In experiments on NaSbS2 (C2/c), the optical gap is 1.73 eV (at room temperature, by diffuse reflectance, on a powder). With G0W0 with spin-orbit coupling, we obtain for monoclinic NaSbS2 (C2/c) a computed energy gap of 1.73 eV.